Simulation summary

crystal, symmetry, system, method, result, experiment
RbMnP, P4/nmm, -, DFT-r2SCAN, maximum magnetic moment on an individual atom 3.94 Bohr magnetons; spontaneous magnetization 0.00 T; FM stabilisation energy against the most favourable competing order -423 meV per magnetic atom, "ordered moment = 3.87 μB (powder, for Mn, 12.5 K, neutron diffraction)"
CaGdRuH6, F-43m, -, DFT-r2SCAN, V/N 10.2 Å³/atom, -
TiV₂O₇, Amm2, -, DFT-r2SCAN, V/N 21.0 Å³/atom, -
Sc₄OsC₅, Pmmm, -, DFT-r2SCAN, ρ 5.86 g/cm3; cohesive energy per atom 6.59 eV atom⁻¹; N(EF) 0.45 per eV per atom, -
Rb₃Cu₂Ge₂Cl₁₃, Cm, -, r²SCAN+rVV10, V/N 24.7 Å³/atom, -
h-LiMnBO₃, -, "double counting: following, kelvin: 600", "PBEsol+DMFT at 600 K, paramagnetic", "paramagnetic bandgap Eg calculated with DMFT 4.6 eV; largest long-time local moment (z component, paramagnetic DMFT) 4.8 Bohr magnetons; largest equal-time local moment ⟨m_z²⟩^(1/2) from dynamical mean-field theory (DMFT) 4.86 Bohr magnetons", -
W₂ReB₂C, Cmmm, -, BEEF-vdW, magnetic moment per atom 0.00 μ_B/atom, -
KLiMg₂Bi₂, P4/nmm, -, HSEsol, theoretical bandgap energy 1.18 eV, -
RbCuF₄, I4/mcm, -, DFT-r2SCAN, ρ 4.33 g/cm3; energy relative to competing phases -19 meV/atom; cohesive energy per atom 3.56 eV atom⁻¹, -
MgTa₂C₃, Immm, -, DFT-r2SCAN, ΔHf -0.35 eV atom⁻¹, -
VO(AsO₄), Cc, -, DFT-r2SCAN, V/N 13.1 Å³/atom, "VO(AsO4) (P21/c): volume = 11.92 Å³/atom (298 K, diffraction)"
Cs₂BiCrF₆, I4/mmm, -, r²SCAN+U, maximum magnetic moment on an individual atom 2.44 Bohr magnetons; spontaneous magnetization 0.00 T, -
AlCrF6, Imma, -, DFT-r2SCAN, G 52 GPa; Young modulus 126 GPa, -
La₂MoO₆, P3̄m1, -, DFT-r2SCAN, ρ 7.02 g/cm3; energy relative to competing phases 133 meV/atom; cohesive energy per atom 6.44 eV atom⁻¹, -
LiNi₂BeSi₂, P3̄m1, -, DFT-r2SCAN, ΔHf -0.33 eV atom⁻¹, -
Tl₃OBr, Pm3̄m, -, r²SCAN+rVV10, V/N 27.9 Å³/atom, -
LiFe₃N, P4/mmm, -, DFT-r2SCAN, maximum magnetic moment on an individual atom 2.66 Bohr magnetons; spontaneous magnetization 1.65 T; absolute spin polarisation at the Fermi level 81 %; FM stabilisation energy against the most favourable competing order 32.3 meV per magnetic atom, -
LiLuSi, P6̄2m, -, DFT-r2SCAN, magnetic moment per atom 0.00 μ_B/atom, -
LiTcO₄·3H₂O, P6₃mc, -, r²SCAN+rVV10, theoretical minimum direct band gap 3.96 eV, -
Ta₃B₈, C2/m, -, DFT-r2SCAN, B0 278 GPa, -
IrTeCl, P6₃mc, start: r²SCAN, GW (G0W0@r²SCAN), theoretical bandgap energy 2.17 eV, -
TiFe₂P₂, Pnma, -, DFT-r2SCAN, magnetic moment per atom 0.00 μ_B/atom, -
LiSmS₂, R3̄m, -, vdW-DF-cx, ΔHf -1.86 eV atom⁻¹, -
ScTiNi2C4, P4mm, -, DFT-r2SCAN, ΔHf -0.28 eV atom⁻¹, -